GaAl2B2As5 (space group R3m) by CAM-B3LYP → computed bandgap energy 3.65 eV
LuScS<sub>2</sub>Br<sub>2</sub> (space group Pmm2, orthorhombic) by r2SCAN → computed bandgap energy 2.52 eV
CaMg<sub>2</sub>Sb<sub>2</sub> (space group P-3m1, trigonal), uniaxial [11-20] strain of +1.5% by LDA → computed minimum direct band gap 1.301 eV
PdTe (space group R3m) by HSE06 → volume per atom 22.4 Å³ per atom; vs measured: PdTe (P63/mmc): volume = 21.17 Å³/atom (diffraction)
AgAl<sub>4</sub> (space group R-3m, rhombohedral) by r2SCAN → ρ(300 K) 4.9 micro-ohm cm
V<sub>2</sub>TaNbN<sub>4</sub> (space group P3m1, trigonal) by PBEsol → volume per atom 11.5 Å³ per atom
SrNiF<sub>6</sub> (space group R-3, rhombohedral) by HSE06 → computed bandgap energy 4.38 eV
spinel MgGa2O4 (space group Fd-3m) by r2SCAN → mass per unit volume 5.195 g/cm³, average nearest-neighbour interatomic distance 1.977 Å, a-axis length 8.351 Å, mean interatomic distance between magnesium and its 4 nearest neighbouring atoms 1.968 Å; vs measured: density = 5.298 g/cm³ (spinel, X-ray density), a = 8.3 Å (H1_1 (spinel type), diffraction)
L12 TaRh3 (space group Pm-3m), +2.4% uniaxial strain along [001] by HSE06 → minimum optical phonon frequency ω<sub>min</sub> at the Γ point (imaginary modes negative) 113.7 1/cm
CaAgSeCl (space group R-3m, rhombohedral), under biaxial strain of +1.5% in the (0001) plane by HSE06+D3 → minimum optical phonon frequency ω<sub>min</sub> at the Γ point (imaginary modes negative) 45.20 1/cm
Mg<sub>3</sub>BN<sub>3</sub> (space group P4/mmm, tetragonal), Pmmm initial structure by WC → relative energy E<sub>rel</sub> (reference: P4/mmm structure) 0.00 meV/atom
LaBiO<sub>2</sub>Se (space group I4mm, tetragonal) by MACE-MPA-0+D3(BJ) (machine-learned potential) → elastic stiffness coefficient c<sub>11</sub> 159.4 GPa, elastic stiffness coefficient c<sub>12</sub> 48.68 GPa, elastic stiffness coefficient c<sub>13</sub> 32.92 GPa, elastic stiffness coefficient c<sub>33</sub> 108.5 GPa, elastic stiffness coefficient c<sub>44</sub> -14.15 GPa
MgWS<sub>4</sub> (space group P2/c, monoclinic), under biaxial strain of -3% in the (100) plane by PBEsol → strain energy 11.20 meV/atom, average in-plane normal stress (+ tensile, − compressive) -3.006 GPa
TaNb2WO6 (space group R3) by HSE12 → electronic density of states near the Fermi level (within about 0.4 eV) 0.378 states/eV per atom
D022 Pd<sub>3</sub>In by r2SCAN (remark: without LO-TO splitting) → highest phonon wavenumber at q = 0 (without LO–TO splitting) 199 1/cm
Ba<sub>2</sub>TiMnO<sub>6</sub> (space group Fm-3m, cubic) by PET-OMat-S (machine-learned potential) (remark: not the ground state) → isotropic shear modulus μ (Hill approximation) 99.67 GPa, polycrystalline Young's modulus (Hill) 243.4 GPa, elastic stiffness coefficient c<sub>11</sub> 246.9 GPa, elastic stiffness coefficient c<sub>12</sub> 94.52 GPa, elastic stiffness coefficient c<sub>44</sub> 119.3 GPa, Voigt-Reuss-Hill Poisson ratio ν<sub>VRH</sub> 0.221
3R beta-CuCNS by RPA@r2SCAN → heat of formation 0.13 eV per atom
LiTaF<sub>6</sub> (space group Fm-3m, cubic) by vdW-DF3-opt1 → minimum optical phonon frequency ω<sub>min</sub> at the Γ point (imaginary modes negative) -42.67 1/cm
Cu2B2S3Se (space group C2), +2% biaxial strain in the (001) plane, other dimensions held by LDA → computed minimum direct band gap 1.554 eV
FePt<sub>2</sub>Ni<sub>2</sub> (space group C2/m, monoclinic) by OFR2 → electronic density of states near the Fermi level (within about 0.4 eV) 1.174 states/eV per atom, near-E<sub>F</sub> spin polarization -45.27 %, maximum site-projected spin moment 2.864 μ_B
La<sub>2</sub>Ni<sub>2</sub>Al (space group Immm, orthorhombic) by MACE-MPA-0 (machine-learned potential) → minimum optical phonon frequency ω<sub>min</sub> at the Γ point (imaginary modes negative) 62.96 1/cm
K<sub>2</sub>MgCdP<sub>2</sub> (space group P-4m2, tetragonal) by PBEsol (remark: without LO-TO splitting) → highest phonon wavenumber at q = 0 (without LO–TO splitting) 302 1/cm
BaCdPt<sub>2</sub>O<sub>6</sub> (space group Amm2, orthorhombic) by MACE-MPA-0 (machine-learned potential) → minimum optical phonon frequency ω<sub>min</sub> at the Γ point (imaginary modes negative) 59.98 1/cm
Bi<sub>2</sub>Sb<sub>4</sub>O<sub>8</sub>Te (space group P-1, triclinic) by BEEF-vdW → average electron effective mass 0.64 m_e
Ag2ZnSiS2Te2 (space group Fmm2) by MACE-MPA-0 (machine-learned potential) → Θ<sub>D</sub> (elastic) 172.7 K
SrCaAu2Ga2 (space group P-3m1), -0.75% uniaxial strain along [1-100] by AM05 → electronic density of states near the Fermi level (within about 0.2 eV) 0.565 states/eV per atom
Ti4PdAu (space group Cmmm) by LDA (remark: doubtful: it includes the strain energy of another functional's geometry) → heat of formation -0.40 eV per atom
Cu<sub>10</sub>AgAu (space group C2/m, monoclinic) by MACE-MPA-0 (machine-learned potential) → heat of formation 0.02 eV per atom
wurtzite MgTe (space group P63mc) by PET-OMAD-S (machine-learned potential) → volume per atom 33.3 Å³ per atom; vs measured: volume = 32.42 Å³/atom (diffraction)
TaV<sub>2</sub>C<sub>3</sub> (space group P4/nmm, tetragonal) by PBEsol (remark: without LO-TO splitting) → highest phonon wavenumber at q = 0 (without LO–TO splitting) 730 1/cm
AuPd2Sn2Sb (space group R-3m) by rMS-RPBEl → volume per atom 21.6 Å³ per atom
Sn<sub>3</sub>SSe<sub>3</sub>Te<sub>2</sub> (space group P3m1, trigonal) by r2SCAN+D3(BJ) → minimum optical phonon frequency ω<sub>min</sub> at the Γ point (imaginary modes negative) 17.84 1/cm